Simulation summary

Formula  Symmetry  System  Theory  Remark  Result  expt.
TeS  P212121, No. 19  Bi_Te (site 2 of 2), 1 out of 16  HSE06+D3(BJ)  -  computed widest gap near the Fermi level 1.095 eV; computed gap between filled and empty levels 0.000 eV  -
Nb3Ru  Pm-3n  -  DFT-PBEsol  -  density of states within about 0.4 eV of the Fermi level 0.767 states/eV per atom  -
Sr3La3ScSe8  R-3m, No. 166  V_La (q = 0), supercell size: 30 atoms, reference: pure elements  DFT (r2SCAN)  -  defect formation energy 2.76 eV  -
BaTiO3(001)  C2/m, No. 12  thickness t = 12.1 Å  DFT-PBEsol  -  surface energy 0.66 J/m²  -
Zr3MoZn2  Cmmm, No. 65  -  r2SCAN+SOC  -  energy of formation -0.23 eV per atom  -
InGaAlAs3(11-20)  P3m1, No. 156  thickness t = 4.1 Å  SCAN  doubtful: it includes the strain energy of another functional's geometry  surface energy 0.54 J/m²  -
ScCoTiSi2(010)  C2/m, No. 12  thickness t = 7.7 Å  DFT-PBEsol  -  work function 4.31 eV  -
Au5Ag4  I4/mmm  (100) surface, 4.3 Å film  hybrid DFT (HSE06)  doubtful  density of states within about 0.2 eV of the Fermi level 0.193 states/eV per atom  -
PtAg2  P2/m  -  PET-OMat-S (machine-learned potential)  -  volume 16.9 Å³ per atom  -
Cu2InAlSe4(100)  I-42m, No. 121  thickness t = 11.3 Å  DFT (r2SCAN)  -  ionization potential 4.81 eV  -
LaYBC2(100)  I4mm, No. 107  thickness t = 9.4 Å  hybrid DFT (HSE06)  doubtful: the cell's symmetry or starting geometry may have kept it from a lower structure  work function 3.76 eV  -
ScAgTiS4  Imma, No. 74  -  DFT (r2SCAN)  -  energy of formation -1.48 eV per atom  -
Cr3Al4  I4/mmm, No. 139  V_Cr (q = 0) (8-fold site), 35-atom supercell  DFT (r2SCAN)  -  mean outward shift of the defect site's first shell of neighbours -0.127 Å; largest shift of a host atom 0.128 Å  -
IrIn6  P4/mmm  Cu substituting for Ir, 1 in 4  HSE12s  -  density of states within about 0.4 eV of the Fermi level 0.418 states/eV per atom  -
Mg2GeO4  Pbam  -  DFT (r2SCAN)  -  volume 9.5 Å³ per atom  Mg2GeO4 (Fd-3m): volume 10.01 Å³/atom (diffraction)
Pt3Al  I4/mcm, No. 140  Co_Al, 1 out of 8  DFT (r2SCAN)  doubtful  net spin moment of the cell 3.409 μB  -
Ag16SiGe  C2/m, No. 12  -  optB88-vdW  doubtful: it includes the strain energy of another functional's geometry  energy of mixing from Ag8Ge and Ag8Si in the I4/mmm structure 0.362 meV/atom  -
NbGeAs  P4/nmm, No. 129  Nb_Ge (q = 0), supercell size: 24 atoms, reference: pure elements  PET-MAD-S 1.6 (machine-learned potential)  -  defect formation energy 1.98 eV  -
Ga5AlN3P3  Cm, No. 8  V_P (q = 0) (site 1 of 3), 36-atom supercell  DFT-PBEsol  -  density of states within about 0.4 eV of the Fermi level 0.091 states/eV per atom  -
Fe2Zr2CSi2  C2/m, No. 12  -  PET-OMat-S (machine-learned potential)  -  bulk modulus 180 GPa  -
V4AlC2P(11-20)  P-6m2, No. 187  thickness t = 4.4 Å  DFT (LDA)  doubtful: it includes the strain energy of another functional's geometry  surface energy 3.07 J/m²  -
CoNiCu2(11-20)  P-6m2, No. 187  thickness t = 4.9 Å  HISS  doubtful: the cells may be in different spin or electronic states, so their differences needn't come from the stated change  net moment 0.69 μB per atom  -
ZrGeO4  C2/c, No. 15  Ir_Ge, 1 out of 4  r2SCAN+rVV10  -  net spin moment of the cell 1 μB; largest spin moment on one atom 0.673 μB  -
Pd2AuZn  -  (110) film, about 9 Å thick  DFT (r2SCAN)  -  work function 5.01 eV  -